Simulation summary

compound	symmetry	case	functional	remark	volume [Å³ per atom]	measured
B3 AlSb	-	(111) plane strained biaxially by +1%	GGA-PBEsol	-	29.6	unstrained AlSb (F-43m): volume = 28.86 Å³/atom (diffraction)
La2Cu3Ge	Pmm2	-	DFT-LDA	-	20.4	-
monoclinic ZrCu2Te3	C2/m	-	MACE-MPA-0 (machine-learned potential)	-	25.8	-
orthorhombic CsNO3	Pmmn	-	r²SCAN	-	17.6	CsNO3 (P31): volume = 17.70 Å³/atom (diffraction)
orthorhombic Bi2TeO6	Ccce	-	r2SCAN+D4	-	14.3	-
RbLi2BiCl6	R-3	-	PET-OMat-S (machine-learned potential)	-	31.0	-
monoclinic ScYNa2S4	P2/m	-	GGA-PBEsol	-	20.9	-
BeZnAt4	C2	-	optPBE-vdW	-	41.6	-
monoclinic ZrMgNa2Te4	P2/m	-	r²SCAN	-	29.1	-
monoclinic Sb2SSeTe	P21/m	-	MACE-MPA-0+D3(BJ) (machine-learned potential)	-	27.7	-
tetragonal Rh2LaSi2N	I4/mmm	-	GGA-PBEsol	-	15.6	-
tetragonal Al2W3TaTi4	P4mm	-	r²SCAN	-	16.3	-
cubic perovskite SrSiO3	-	-	r2SCAN+D4	-	9.7	SrSiO3 (C2/c): volume = 14.87 Å³/atom (293 K, diffraction)
Na2LaScSeS3	Pm	-	PET-OMat-S (machine-learned potential)	-	23.9	-
rhombohedral ZnCd2MgSe4	R3m	-	GGA-PBEsol	-	26.2	-
tetragonal Ni4SrBa3Si4	I4mm	-	r²SCAN	-	26.3	-
SrSi2	P63/mmc	-	GGA-PBEsol	-	22.2	SrSi2 (P4132): volume = 23.26 Å³/atom (diffraction)
tetragonal Cu2MgCa3	P4/mmm	(100) plane strained biaxially by +0.5%	DFT-LDA	-	23.1	-
orthorhombic HfCdZnO4	Amm2	-	r2SCAN+D3(BJ)-ATM	-	12.8	-
MgAu4Sn	F-43m	-	HISS+SOC	-	19.6	-
hexagonal PdBaO3	P63mc	ε_[11-20] = +2.4%, uniaxial	GGA-PBEsol	-	15.0	-
LaCoBN	P4/nmm	-	DFT-LDA	-	12.2	-
tetragonal NiPd2Sc3	P4/mmm	ε_[110] = -2%, uniaxial	OFR2	-	16.7	-
Ag2B2SeTe3	C2	-1.5% biaxial strain in the (001) plane	r²SCAN	-	22.5	-
wolframite-type NiMoO4	P2/c	-1.2% uniaxial strain along [100]	r²SCAN	not the ground state	10.4	-
rhombohedral GaIn3Se2S2	R3m	(0001) plane strained biaxially by -1%	PBEsol+D3	-	25.1	-
SrCo2Ge2	I4/mmm	-	HSE	-	17.2	-
rhombohedral Ta2SiC	R-3m	-	r²SCAN	-	14.0	-
CaS3	Aea2	-0.75% biaxial strain in the (001) plane	GAM	-	23.4	-
cubic TiZn6O8	Fm-3m	-	LDA+U	-	10.0	-
cubic AlPtAuMg	F-43m	-	r²SCAN	-	15.7	-
trigonal Al2BAs3	P3m1	-	MACE-MPA-0 (machine-learned potential)	-	20.5	-